First-principles data

DFT-LDA run on CuHg2AlSe4 [No. 82] finished: wavenumber of the lowest-lying optical phonon at the Brillouin zone centre (negative if imaginary) = 32.05 cm-1
r²SCAN run on Zn3V2O8 (trizinc divanadate) [No. 2] finished: wavenumber of the lowest-lying optical phonon at the Brillouin zone centre (negative if imaginary) = 61.71 cm-1
GGA-PBEsol run on CaRh2GaSi [I4mm], at 10 GPa finished: wavenumber of the lowest-lying optical phonon at the Brillouin zone centre (negative if imaginary) = 163.3 cm-1
GGA-PBEsol run on FeB-type titanium monosilicide [No. 62], [100], [010] shear strain component = +3.38% finished: wavenumber of the lowest-lying optical phonon at the Brillouin zone centre (negative if imaginary) = 170.2 cm-1
GGA-PBEsol run on CsLuO2 [No. 194] finished: wavenumber of the lowest-lying optical phonon at the Brillouin zone centre (negative if imaginary) = 34.93 cm-1, average high-frequency dielectric constant = 4.356, average lattice thermal conductivity at 300 K = 7.301 W/(m K), lattice thermal conductivity κ_⊥ (normal to c) at 300 K = 8.541 W/(m K), lattice thermal conductivity in the c direction at 300 K = 4.820 W/(m K), average lattice thermal conductivity of the isotopically pure crystal at 300 K = 7.302 W/(m K)
PET-OMAD-S (machine-learned potential) run on Sr2RuGa [No. 160], pressure: 1.5 GPa finished: wavenumber of the lowest-lying optical phonon at the Brillouin zone centre (negative if imaginary) = 71.86 cm-1
optB88-vdW run on RuSn [No. 194] finished: wavenumber of the lowest-lying optical phonon at the Brillouin zone centre (negative if imaginary) = 108.0 cm-1
GGA-PBEsol run on Ag7Sn [No. 225], +1.5% equibiaxial strain in (111) finished: wavenumber of the lowest-lying optical phonon at the Brillouin zone centre (negative if imaginary) = 60.10 cm-1
HSE run on InGa6P5As2 [R3m], -0.75% uniaxial strain along [11-20] finished: wavenumber of the lowest-lying optical phonon at the Brillouin zone centre (negative if imaginary) = 37.28 cm-1
PBEsol+D3(BJ) run on CsClF6 [R-3] finished: wavenumber of the lowest-lying optical phonon at the Brillouin zone centre (negative if imaginary) = 65.07 cm-1
MACE-MPA-0 (machine-learned potential) run on Sr2ScPO6 [No. 225] finished: wavenumber of the lowest-lying optical phonon at the Brillouin zone centre (negative if imaginary) = 128.6 cm-1
GGA-PBEsol run on LiGaS2 (lithium gallium disulfide) [No. 115] finished: wavenumber of the lowest-lying optical phonon at the Brillouin zone centre (negative if imaginary) = 115.3 cm-1, average lattice thermal conductivity at 300 K = 25.24 W/(m K), lattice thermal conductivity κ_⊥ (normal to c) at 300 K = 32.20 W/(m K), lattice thermal conductivity in the c direction at 300 K = 11.32 W/(m K), average lattice thermal conductivity of the isotopically pure crystal at 300 K = 26.13 W/(m K), average high-frequency dielectric constant = 5.051; vs measured: LiGaS2 (Pna21): thermal conductivity 9.11 W/(m K) (along b, at 296.7 K, by the laser flash method, on a single crystal), thermal conductivity 8.44 W/(m K) (along a, 296.5 K, laser flash), thermal conductivity 10.06 W/(m K) (along c, 296.6 K, laser flash)